Formula; Symmetry; Case; Theory; Remark; Result; expt.
C10H2I2O2S2; P21/c; at 4.5 GPa; rVV10; -; atomic volume 13.3 Å3/atom; C10H2I2O2S2 (P21/c) at ambient pressure: volume = 16.37 Å³/atom (93 K, diffraction)
CdGa4Sb4Se; R3m, no. 160; -; r2SCAN meta-GGA; -; direction-averaged hole mass mh (harmonic mean) 0.066 m0; -
MnIn; P4/mmm, no. 123; -; HSE06 hybrid DFT; -; net magnetic moment μ 2.14 Bohr magnetons per atom; -
Nb5Ga6; Cmmm, no. 65; -; PET-MAD-S 1.6 (machine-learned potential); without LO-TO splitting; highest-frequency Γ mode without LO–TO splitting 322 cm-1; -
Cs2MgSnSe4; I-42m, no. 121; -; DFT (PBEsol); -; ΘD (elastic) 159.1 K; -
Cd3CaO4; Cmmm, no. 65; -; r2SCAN meta-GGA; -; "lattice parameter along the a axis 6.675 Å; length of lattice vector b 9.470 Å; c lattice constant 3.371 Å; density 6.878 g/cc; mean NN distance 2.364 Å"; -
AlNb3; Immm, no. 71; -; DFT-LDA; -; "average DOS within approximately ±0.2 eV of the Fermi level 1.011 states/eV per atom; mean carrier speed at the Fermi energy 3.258 10⁵ m/s"; -
ordered Cd0.5Hg0.25Zn0.25Se; Pm, no. 6; -; DFT (PBEsol); -; ΔEf -0.47 eV per atom; -